Computed values

Crystal & Symmetry & System & Theory & Remark & Result & observed \\
\hline
Sr3Ag8In3 & C2/m & - & r²SCAN & - & cell parameter a 15.00 Å; lattice constant b 9.906 Å; lattice parameter c 4.764 Å & - \\
Mg5Zn3O8 & Pm & - & GGA-PBEsol & - & D$_{calc}$ 3.896 g/cc; mean NN distance 1.970 Å; cell parameter a 5.591 Å; lattice constant b 3.253 Å; lattice parameter c 10.61 Å; β angle of the conventional unit cell 99.98 degrees & - \\
SScSe & P2$_{1}$ & (100) surface plane, 14.7-Å-thick slab & HSE & doubtful: the cells may differ in a second way, such as a distortion that only some of them made, so their differences needn't come from the stated change & E$_{vac}$ − E$_{CBM}$ 3.57 eV & - \\
CaBi2O4 & Fdd2 & - & GGA-PBEsol & - & cell parameter a 11.34 Å; lattice constant b 11.91 Å; lattice parameter c 6.708 Å; D$_{calc}$ 7.659 g/cc; mean NN distance 2.222 Å; separation of the closest pair of atoms 2.194 Å & - \\
Cu$_{4}$PdZn$_{5}$ & - & (110)-oriented film, ~8 Å thick, outermost Zn replaced by Mg & GGA-PBEsol & - & computed band-gap energy 0.00 eV & - \\
CoFe$_{4}$Si & P4/mmm & (101) surface plane, 10.6-Å-thick slab & HSE & doubtful: it includes the strain energy of another functional's geometry & specific surface energy 2.05 J m-2 & - \\
MnSn$_{2}$Te$_{4}$ & C2/m & (110) surface plane, 11.7-Å-thick slab & HSE & - & net spin moment 0.56 Bohr magnetons per atom & - \\
CN$_{4}$Ta$_{3}$V$_{2}$ & P$\bar{6}$m2 & neutral v$_{N}$ center (next to 6 Ta), simulation box of 40 atoms & rev-vdW-DF2 & - & electronic density of states near the Fermi level (within about 0.4 eV) 0.369 states/eV per atom & - \\
AlCo$_{2}$Ti & - & (100)-oriented film, about 9 Å thick, orientation given in the ordered crystal's axes, with gallium in place of the outermost aluminum & r²SCAN & doubtful: the cells may be in different spin or electronic states, so their differences needn't come from the stated change & electronic density of states near the Fermi level (within about 0.2 eV) 0.551 states/eV per atom & - \\
AgPd$_{8}$Zn$_{2}$ & C2/m & neutral V$_{Pd}$ center (site 2 of 4), simulation box of 33 atoms & GGA-PBEsol & - & electronic density of states near the Fermi level (within about 0.4 eV) 0.839 states/eV per atom & - \\
Co$_{3}$CuMg$_{2}$O$_{8}$ & R3m & neutral Cu$_{Mg}$ center (4-fold site), simulation box of 28 atoms & GGA-PBEsol & - & net μ$_{spin}$ per cell 5 Bohr magnetons; maximum local spin moment 0.446 Bohr magnetons & - \\
Bi2Se2Te & R3m & sheet, 1 layer & HSE06+D3 & - & computed band-gap energy 1.41 eV & bulk Bi2Se2Te (alloy, R-3m): band gap = 0.25 eV (ARPES at 10-80 K) \\
hcp Ca & P6$_{3}$/mmc & (0001) surface plane, 16.0-Å-thick slab & optB86b-vdW & doubtful: it includes the strain energy of another functional's geometry & specific surface energy 0.54 J m-2 & - \\
AgAuO$_{3}$ & Cc & - & r²SCAN & - & directional harmonic mean hole mass ⟨1/m$_{h}$*⟩⁻¹ 2.843 m_0; excess enthalpy over a mechanical mixture of Fdd2 Ag$_{2}$O$_{3}$ and Fdd2 Au$_{2}$O$_{3}$ -16.54 meV/atom & - \\
Ni$_{5}$Sc$_{4}$Sr & P4/mmm & - & HSE & - & computed band-gap energy 0.00 eV & - \\
HfMn$_{4}$Ti & F$\bar{4}$3m & - & PBEsol+DMFT & - & largest screened d-shell local moment in the paramagnetic phase 0.868 Bohr magnetons; maximum short-time (τ = 0) d-shell moment 2.218 Bohr magnetons & - \\
LaSnO & - & (100) film, about 10 Å thick (on the ordered crystal's own axes), with Lu for the outermost La & r²SCAN & doubtful & work function Φ 3.49 eV & - \\
LiTl4F5 & I4/m & - & HSE & - & computed maximum gap around the Fermi energy 3.128 eV; computed E$_{LUMO}$ − E$_{HOMO}$ 3.128 eV & - \\
Hf$_{2}$S$_{10}$TiZr$_{2}$ & Cm & neutral V$_{S}$ center (site 10 of 10), simulation box of 30 atoms & r2SCAN+D3(BJ) & - & mean radial displacement of the defect's first coordination shell (positive outward) 0.334 Å; largest displacement of a host atom 0.382 Å & - \\
Co$_{3}$Ga$_{4}$Mn & P4/mmm & Pd$_{Co}$ center (8-fold site), 1 out of 12 & GGA-PBEsol & - & cell parameter a 2.793 Å; lattice parameter c 12.27 Å; doped-site bond distance d$_{avg}$, averaged over the 8 nearest neighbours 2.554 Å; change in average atomic volume 1.629 % & - \\
Ga$_{5}$N$_{3}$P$_{2}$ & R3m & Eu$_{Ga}$ center (site 3 of 5), 1 out of 15 & r²SCAN & - & net μ$_{spin}$ per cell 6.441 Bohr magnetons; maximum local spin moment 6.400 Bohr magnetons & - \\
Ca4YSe5 & I4/mmm & (001) surface, 14.6 Å film & r²SCAN & - & work function Φ 2.42 eV & - \\
CaLa$_{2}$Mg$_{5}$ & I4/mmm & (100) surface plane, 12.4-Å-thick slab & r2SCAN+SOC & - & work function Φ 3.13 eV & - \\
hexagonal LaO$_{4}$P & - & Ge$_{P}$ center, 1 out of 6 & r²SCAN & - & net μ$_{spin}$ per cell 1 Bohr magnetons; maximum local spin moment 0.121 Bohr magnetons & - \\
CGaMnMo & P$\bar{3}$m1 & (11$\bar{2}$0) surface plane, 7.4-Å-thick slab & DFT-LDA & - & work function Φ 4.21 eV & - \\
Ba4PtAg2 & C2/m & - & SG4 & - & computed band-gap energy 0.00 eV & - \\
CrFeSi$_{2}$Y & I$\bar{4}$m2 & - & GGA-PBEsol & - & lowest zone-center optical phonon frequency (negative if imaginary) 167.5 1/cm & - \\
Co2ZrSi2 & I4/mmm & Mg substituting for Co, 1 in 10 & r²SCAN & - & cell parameter a 3.749 Å; lattice parameter c 9.711 Å; doped-site bond distance d$_{avg}$, averaged over the 4 nearest neighbours 2.399 Å; change in average atomic volume 2.775 % & - \\
KPZn & P6$_{3}$/mmc & (11$\bar{2}$0) surface plane, 6.1-Å-thick slab & HSE & - & mean NN distance 2.568 Å; geometric slab thickness excluding atomic radii 4.685 Å; separation of the closest pair of atoms 2.205 Å & - \\
Al$_{2}$Co$_{2}$Cu & I4/mmm & - & PBEsol+DMFT & - & largest screened d-shell local moment in the paramagnetic phase 0.560 Bohr magnetons; maximum short-time (τ = 0) d-shell moment 1.462 Bohr magnetons & - \\
AsS$_{2}$SeSn$_{4}$ & P2/m & neutral V$_{S}$ center (site 1 of 2), simulation box of 32 atoms & r2SCAN+rVV10 & - & electronic density of states near the Fermi level (within about 0.4 eV) 0.291 states/eV per atom & - \\
AgCu$_{8}$In$_{3}$ & P3m1 & neutral V$_{In}$ center (next to 12 Cu and 4 In), 36 atoms per supercell, pure elements as reference & r2SCAN+D4 & doubtful: it includes the strain energy of another functional's geometry & formation energy 1.31 eV & - \\